First-principles data

Crystal	Symmetry	System	Functional	Average volume per atom [A^3/atom]	lab value
monoclinic GeSi$_2$O$_6$	C2, No. 5	under biaxial strain of +1% in the (001) plane	GGA-PBEsol	13	-
rhombohedral CdSnO$_3$ (cadmium metastannate)	R32, No. 155	-	r²SCAN	13	-
Li2PbO2	C2/c	-	GGA-PBE	15	-
hexagonal Ti$_3$Co$_3$GeSi$_2$	P$\bar{6}$2m, No. 189	-	GGA-PBE	13	-
monoclinic ordered NbSe$_{0.25}$Te$_{1.75}$	Pm, No. 6	-	rev-vdW-DF2	26	-
rhombohedral InBN$_2$	R3m, No. 160	-	r²SCAN	11	-
bcc scandium	-	-	GGA-PBE	25	Sc (P63/mmc): volume 24.97 Å³/atom (diffraction)
hexagonal AgNi$_3$InBi	P$\bar{6}$m2, No. 187	-	PET-OMat-S (machine-learned potential)	16	-